Simulation summary

As measured, PbF2 (Pnma) has a formation enthalpy of -664 kJ/mol (orthorhombic). At the DFT-PBEsol level, α-PbF2 in Pnma shows a formation enthalpy of -2.31 eV per atom. According to MACE-MPA-0 (machine-learned potential), a (11-20)-oriented surface of CoAg in P-6m2 (film thickness 9.3 Å) has a surface formation energy of 0.70 J m-2. According to DFT-PBE, ordered Hf0.25Ti0.25Zr0.5O2 in C222 has a density ρ of 5.402 g/cc, an average nearest-neighbor distance of 2.024 Å, an a of 5.601 Å, a cell parameter along the b axis of 10.51 Å, a lattice constant c of 5.607 Å and a mean separation ⟨d⟩ between hafnium and its 6 closest neighbors of 2.087 Å. Experimentally, Sb (R-3m) has a volume of 30.21 Å³/atom (299 K, diffraction). According to DFT (LDA), rhombohedral Sb has a cell volume per atom of 29.3 A^3/atom. Experimentally, GaN (P63mc) has an ionisation energy of 7.5 eV (p-type; sum of electron affinity and band gap). According to HSE06@PBE, a (10-10)-oriented surface of GaN (film thickness 5.5 Å) has an ionization potential of 6.62 eV. According to DFT-PBE, the point defect Pb_Ga (next to 3 In and 6 La) in In3La3TlGa2 in P3 (1/6 substitution) has a substitutional energy of 0.18 eV. At the DFT (LDA) level, a sheet of SnPtS2Se2 in Pm (number of layers: 2) (remark: doubtful) shows an ionization potential of 6.12 eV. At the DFT-PBEsol level, HfSnO4 in Pmma shows a formation enthalpy of -2.42 eV per atom. According to MEAM (force field), a (11-20)-oriented surface of FePd in P-6m2 (film thickness 8.2 Å) has a surface formation energy of 2.04 J m-2. According to DFT-PBEsol, a (10-10)-oriented surface of Be2GaTi3 in P-3m1 (film thickness 7.3 Å) has a vacuum work function of 3.86 eV. At the PBE+D3(BJ) level, In3Al2P5 in Cm (remark: doubtful) shows an electron effective mass of 0.38 mₑ. According to DFT-PBE, a (11-20)-oriented surface of Hf3ZrCN3 in R3m (film thickness 8.1 Å) has an average nearest-neighbor distance of 2.186 Å, a film thickness (nucleus to nucleus) of 6.500 Å and a shortest nearest-neighbor distance of 2.111 Å. According to DFT (LDA), N substituting for C (next to 4 Si) in HfSiC2 in P3m1 (25% N) (remark: doubtful) has a M_tot per cell of 0.343 μ_B and a largest local magnetic moment (spin contribution) of 0.059 μ_B. According to SevenNet-0 (machine-learned potential), ordered Mg0.2Cd0.8O in Cm has a cell volume per atom of 16.0 A^3/atom. At the WC level, Ga2Ta3 in P4/mbm shows a density of electronic states g(E) within roughly 0.2 eV on either side of the Fermi level of 0.321 states/eV per atom. According to SevenNet-0 (machine-learned potential), VGaO3 in R-3 has a VRH shear modulus G of 46.30 GPa, a Hill Young's modulus E_H of 128.6 GPa, a stiffness matrix element C11 of 269.2 GPa, a stiffness matrix element C12 of 188.4 GPa, a stiffness matrix element C13 of 142.7 GPa and a stiffness matrix element C33 of 256.6 GPa. At the DFT-PBEsol level, a neutral P vacancy (site 3 of 3) in GaAlPAs in Pmm2 (24-atom cell) shows a theoretical ε(lowest unoccupied) − ε(highest occupied) of 0.000 eV. According to revPBE, a (110)-oriented surface of Ge-IV (d_slab = 4.9 Å, hydrogen termination) has a theoretical lowest direct bandgap of 1.357 eV. According to DFT-PBEsol, a (0001)-oriented surface of Mo3TlTe3 in P63/m (film thickness 9.1 Å) has a surface formation energy of 0.91 J m-2. At the vdW-DF-C09 level, the point defect Se_Cl in VOCl in Pmmn (25% Se doping, +1.5% biaxial strain in the (001) plane) shows a M_tot per cell of 7 μ_B and a largest local magnetic moment (spin contribution) of 1.795 μ_B. At the HSE06@PBE level, ordered CsBr0.5I0.5 in P4/mmm shows a theoretical bandgap of 4.65 eV. As measured, CoSi2 (Fm-3m) has a work function of 4.4 eV. At the DFT-r2SCAN level, a (111)-oriented surface of CaF2-type CoSi2 (film thickness 12.4 Å) shows a vacuum work function of 5.17 eV. At the SevenNet-0 (machine-learned potential) level, the point defect As_i^0 in Nb2CAs MAX phase (32-atom cell, μ_i = μ_i(pure element)) shows an E_f of 3.93 eV. According to optB88-vdW, a neutral O vacancy in ZrSiO in P4/nmm (24-atom cell) has a density of electronic states g(E) within roughly 0.4 eV on either side of the Fermi level of 0.234 states/eV per atom. According to LAK, a (11-20)-oriented surface of delafossite LaCuO2 (film thickness 7.6 Å) (remark: doubtful: it includes the strain energy of another functional's geometry) has a surface formation energy of 0.86 J m-2. According to PW91, a (001) film of Al2Si2O7 (about 9 Å thick (on the ordered crystal's own axes), with Ga for the outermost Al) has an ionization potential of 6.81 eV. At the rigid-ion Morse (force field) level, ordered Mg0.5Zn0.5Al2O4 in F-43m shows a cell volume per atom of 9.4 A^3/atom. According to DFT (LDA), a sheet of BiSb3Te6 has an ionization potential of 5.23 eV. At the revTPSS level, a neutral Si vacancy (8-fold site) in C49 TiSi2 in Cmcm (30-atom cell) shows a density of electronic states g(E) within roughly 0.4 eV on either side of the Fermi level of 0.330 states/eV per atom. At the DFT-r2SCAN level, the (11-20) surface of WMo2C3 in P-6m2 (5.8 Å film) shows a surface formation energy of 3.70 J m-2. At the DFT-PBE level, the (001) surface of rock-salt ZrN in Fm-3m (4.6 Å film) (remark: doubtful: it includes the strain energy of another functional's geometry) shows a surface formation energy of 1.36 J m-2. According to DFT (LDA), a sheet of ordered GaSe0.5S0.5 in R3m (1-layer) has a theoretical lowest direct bandgap of 2.138 eV.